First-principles data

Task: estimate the vdW-DF2 result for As2O5 (space group P212121).
Answer: V/N 14 Å³ per atom
Experiment gives it a volume of 12.07 Å³/atom (diffraction).

Q: What does optB86b-vdW give for β-nickel sulphide?
A: The V/N is 14 Å³ per atom.
When it is measured, the volume is 13.96 Å³/atom (diffraction).

Task: estimate the B3LYP result for mullite-type Bi2Ga4O9.
Answer: a-axis lattice constant 8.079 Å, length of lattice vector b 8.432 Å and unit cell dimension c 5.973 Å
Experimentally, it has a = 7.93, b = 8.31, c = 5.92 Å (diffraction, on the paper's own axes).

Task: estimate the PBE0 result for L21 Cu2MnAl.
Answer: V/N 14 Å³ per atom
Measurements on it find a volume of 13.17 Å³/atom (diffraction).

Task: estimate the vdW-DF-cx result for olivine-type cadmium orthogermanate.
Answer: a-axis lattice constant 11.166 Å, length of lattice vector b 6.587 Å and unit cell dimension c 5.229 Å
Measurements on it find a = 11.12, b = 6.57, c = 5.19 Å (diffraction, on the paper's own axes).

Task: estimate the B3LYP result for thenardite (disodium sulfate) (space group No. 70).
Answer: computed bandgap energy 7.2 eV

Q: What does PET-OMat (a learned potential that was trained on PBE), at its own relaxed structure and not DFT's give for Cr7C3 (heptachromium tricarbide) (space group No. 62)?
A: The V/N is 9 Å³ per atom.
In the lab, it shows a volume of 9.63 Å³/atom (diffraction).

Task: estimate the r2SCANh result for BaTiSi3O9 (space group No. 188).
Answer: isotropic modulus of rigidity 63.4 GPa, polycrystalline Young's modulus E 162 GPa, isotropic Poisson's ratio 0.281, elastic tensor component C11 201 GPa, elastic tensor component C12 70.5 GPa and elastic tensor component C13 86.0 GPa